Simulation summary

At the hybrid DFT (HSE06) level, Mg₂GeSe₄ (Fd3̄m) (biaxially strained by +1.5% in the (001) plane) shows a theoretical minimum direct band gap of 0.205 eV, a ΔE vs. the undeformed cell of 1.872 meV/atom and an average in-plane stress (tensile positive) of 0.905 GPa. Experimentally, unstrained Mg2GeSe4 (orthorhombic, Pnma) has a band gap of 2.02 eV (single crystal).
At the MACE-MPA-0 (machine-learned potential) level, CrAu8 (I4/mmm) shows a minimum optical phonon frequency ω_min at the Γ point (imaginary modes negative) of 58.48 cm-1.
According to MACE-MPA-0+D3(BJ) (machine-learned potential), AsF3 (Ama2) (remark: doubtful: it relaxed to a cell whose proportions differ from the given one's by over 8%) has a V/N of 18.1 A^3/atom.
At the MS1 level, WMoZrO₈ (Cm) (uniaxially strained by +0.75% along [010]) shows a V/N of 17.0 A^3/atom.
According to DFT (r2SCAN), monoclinic Ni₃Ta has a near-Fermi-level density of states (DOS, window half-width ≈ 0.4 eV) of 0.480 states/eV per atom.
According to DFT (PBEsol), WNi3AlGa (P4mm) has a near-Fermi-level density of states (DOS, window half-width ≈ 0.2 eV) of 0.620 states/eV per atom.
At the PBEsol+DMFT level, SmRh3B (Pm-3m) shows a maximum PM-phase persistent d-shell moment of 0.106 μ_B, a maximum instantaneous local moment of a d shell of 1.223 μ_B and a QP mass enhancement of 1.186.
At the MACE-MPA-0 (machine-learned potential) level, NiCoSi (Pnma) (at 20 gigapascals) shows a V/N of 9.9 A^3/atom.
According to MACE-MPA-0 (machine-learned potential), CoNi2Ge4 (R-3m) has a V/N of 14.8 A^3/atom.
According to hybrid DFT (HSE06), CaSb (P6₃/mmc) (+4.5% biaxial strain parallel to (0001), zero out-of-plane strain) has a theoretical Eg of 0.00 eV.
According to DFT (r2SCAN), La₂SbS (Imma) has a calculated density of 5.883 g/cc, an average nearest-neighbor distance of 3.080 Å, a cell length a of 8.842 Å, a unit-cell parameter b of 12.49 Å, a lattice constant c of 8.823 Å and a S-site bond length averaged over the 6 nearest neighbours of 3.082 Å.
At the hybrid DFT (HSE06) level, rock-salt GaTe (Fm-3m) shows a V/N of 25.0 A^3/atom. Experiment gives GaTe (C2/m) a volume of 29.94 Å³/atom (diffraction).